Mg₂SnBr₆ [C2/m, #12] | PBE+D3(BJ) | cell length a: 21.11 angstrom | cell length b: 3.919 angstrom | cell length c: 6.288 angstrom | mass density: 4.132 g/cm³ | nearest-neighbor distance averaged over all atoms: 2.716 angstrom | conventional-cell β: 91.77 °
Ag₂NiSn [P4/nmm, #129] | DFT (r2SCAN) | cell length a: 4.255 angstrom | cell length c: 7.339 angstrom
BiSb₃Te₆, P_Te center (site 1 of 6) in a sheet, 1-in-12 replacement | DFT-PBE | ΔE_sub: 1.22 eV
TiVGe4 [F222] | rev-vdW-DF2 | electronic DOS in a window of about ±0.4 eV centered on the Fermi energy: 0.489 states/eV per atom
Ba4Ru2TaNbO12 [I4/mmm] | DFT-PBE | electronic DOS in a window of about ±0.4 eV centered on the Fermi energy: 0.296 states/eV per atom | spin polarisation near the Fermi level: -24.29 % | largest on-site spin moment: 0.771 Bohr magnetons
rock-salt NaBr [Fm-3m] | PET-MAD-S 1.6+D3(BJ) (machine-learned potential) | cell volume per atom: 25.5 Å³/atom [lab value: volume 26.64 Å³/atom (diffraction)]
NbWS₂Te₂ [P6̄m2, #187], Ga_W center, 1-in-4 replacement | rev-vdW-DF2 (remark: doubtful) | ΔE_sub: 1.17 eV
ordered GeSe₀.₅Te₀.₅ (0 1 0) surface [Cm, #8], 10.1 Å thick film | DFT (r2SCAN) | E_vac − E_VBM: 5.05 eV
TiSnS2Se2 [Cm], sheet, 1 layer | DFT (LDA) (remark: doubtful) | E_vac − EF: 5.98 eV
LaAu (0 1 0) surface [Cmcm, #63], 17.0 Å thick film | DFT (r2SCAN) | electronic DOS in a window of about ±0.2 eV centered on the Fermi energy: 0.823 states/eV per atom
HfO₂ [P4₂/nmc, #137], Hfᵢ[0] center, 24-atom simulation cell | DFT (r2SCAN) | computed largest gap near EF: 2.262 eV | computed HOMO-LUMO energy gap ΔEHL: 1.234 eV [lab value: undoped HfO2 (amorphous): band gap 5.7 eV (electron energy loss spectroscopy)]
InGaScAlO6 [Cm] | MACE-MPA-0 (machine-learned potential) | formation enthalpy: -2.52 eV atom⁻¹
ZnHgSTe (112̄0) surface [R3m, #160], 4.3 Å thick film | DFT-PBE | γ_surf: 0.13 J/m^2
Ge₂SiP₃ [Cm, #8] | SevenNet-l3i5+D3(BJ) (machine-learned potential) | G_VRH: 19.20 GPa | E_VRH: 46.54 GPa
Zr₅SiSb₃ [P6₃/mcm, #193] | DFT (LDA) | formation enthalpy: -0.92 eV atom⁻¹
Ba₂ScTaS₆ (112̄0) surface [R3̄, #148], 10.6 Å thick film | WC | E_vac − E_VBM: 5.74 eV